First-principles data

MgMoN2 in P63/mmc, +2% uniaxial strain along [0001] by BEEF-vdW → volume 10 A^3/atom; vs lab value: unstrained MgMoN2 (P63/mmc): volume = 9.68 Å³/atom (298 K, diffraction)
VCo in Cmmm by DFT-PBEsol → volume 11 A^3/atom
LaNaOSe in P4/nmm by r²SCAN+D3(BJ)-ATM → volume 21 A^3/atom
Ru2CuAl3 in No. 65 by DFT-PBEsol → volume 13 A^3/atom
Ca2IrH5 in No. 107 by SOGGA → volume 11 A^3/atom
PbCdSSe in P3m1 by DFT-PBEsol → volume 27 A^3/atom
Ba2Mg2P2O in No. 194 by DFT-r2SCAN → volume 24 A^3/atom
NaAgAl2S4 in No. 82, ε_biax = +2% in the (001) plane by CHGNet 0.3.0 (machine-learned potential) → volume 22 A^3/atom